Ag$_3$NaBr$_3$I (space group P4/mmm) by PBE0 -> computed band gap 2.5 eV
lithium lead sulfide Li$_2$Pb$_2$S$_3$ (space group C2/m) by LC-ωPBE -> computed band gap 5.6 eV
ferruccite (NaBF$_4$), under 4.5 GPa by PBE0 -> computed band gap 11.7 eV
Hf2Nb2In (space group I4/mmm) by HISS -> computed band gap 0.0 eV
ordered Si$_{0.75}$Ge$_{0.25}$N (space group Pm) by HSE06 hybrid DFT -> computed band gap 2.4 eV
potassium calcium magnesium telluride K$_2$CaMg$_2$Te$_4$ (space group C2/m) by HSE06 hybrid DFT -> computed band gap 2.8 eV
tetragonal Fe2B (space group I4/mcm) by HSEsol -> computed band gap 0.0 eV; vs lab value: band gap = 0 eV (a metal, no gap)
intermetallic ScTiPt$_4$Al$_2$ (space group P4/mmm) by BLYP -> computed band gap 0.0 eV
KCuCl2 (space group I-42d), +1.5% biaxial strain in the (001) plane, other dimensions held by r²SCAN+D4 -> computed band gap 1.7 eV
cadmium mercury zinc sulfide CdHgZn$_2$S$_4$ (space group Cm), -0.75% axial strain in the [010] direction by sX-LDA -> computed band gap 1.7 eV
ThOsH6 (space group R-3m), at 2 GPa by DFT (PBEsol) -> computed band gap 2.0 eV
titanium tantalum germanide TiTaGe (space group I4/mmm) by HSE12s -> computed band gap 0.0 eV
YLaO$_2$H$_2$ (space group P$\bar{4}$m2), periodic 1/1 multilayer by HSE06 hybrid DFT -> computed band gap 4.3 eV
barium gold phosphide BaAu$_2$P$_2$ (space group I4/mmm) by DFT (PBEsol) -> computed band gap 0.0 eV
Cd2Hg3Se5 (space group R3m) by HSE06 hybrid DFT -> computed band gap 0.4 eV
LiAg2SbS4 (space group I-4) by DD-r²SCANH -> computed band gap 2.3 eV
In3Ga2P4Sb (space group Cm), +0.75% shear strain between [100] and [010] by MS-B86bl -> computed band gap 0.7 eV
ordered In$_{0.5}$Al$_{0.5}$N (space group R3m), ε$_{biax}$ = +0.8% in the (10$\bar{1}$0) plane by evGW0@r²SCAN -> computed band gap 1.8 eV; vs lab value: In0.5Al0.5N (alloy, wurtzite, P63mc): optical gap = 2.56 eV (film, sputtered on sapphire, degenerate n-type 10^20-10^21 cm-3, Burstein-Moss shifted)
intermetallic PdCu$_4$ (space group I4/m) by MS-B86bl -> computed band gap 0.0 eV
CsKBe2Br6 (space group Cm), +1.5% biaxial strain in the (100) plane by HSE06 hybrid DFT -> computed band gap 5.6 eV
BaHBrCl (space group Pm), ε$_{biax}$ = +1% in the (001) plane by sX-LDA -> computed band gap 5.6 eV
TiCdSO$_6$ (space group P312) by DFT-LDA -> computed band gap 1.8 eV
MgBeZnSe3 (space group P3m1) by r²SCANh -> computed band gap 3.4 eV
intermetallic Cu$_3$Ni$_3$Sn$_2$ (space group Fmmm), ε$_{biax}$ = +3% in the (100) plane by HISS+SOC (remark: doubtful: it relaxed to a cell whose proportions differ from the given one's by over 8%) -> computed band gap 0.0 eV
GaAl2N3 (space group Immm) by HSE06 hybrid DFT -> computed band gap 4.1 eV; vs lab value: GaAl2N3 (alloy, P63mc): band gap = 4.87 eV (film, optical transmittance and reflectance)
CaC2-type BaO$_2$, ε$_{biax}$ = -1.5% in the (110) plane by GW (G0W0@HSE06) -> computed band gap 4.4 eV
Ti4HfC4 (space group I4/m) by HSE06 hybrid DFT -> computed band gap 0.0 eV
Sn$_2$GeS$_3$Se$_3$ (space group P3m1) by DD-r²SCANH -> computed band gap 1.0 eV
intermetallic LuTiAl$_6$ (space group P4/mmm) by SCAN -> computed band gap 0.0 eV
francium sodium chloride Fr$_2$Na$_3$Cl$_5$ (space group C2/m) by r²SCAN+SOC -> computed band gap 5.0 eV
Zn$_2$Be$_2$STe$_3$ (space group P$\bar{4}$m2) by HSE06 hybrid DFT -> computed band gap 2.2 eV
W2AlC (space group P63/mmc) by HSE06 hybrid DFT -> computed band gap 0.0 eV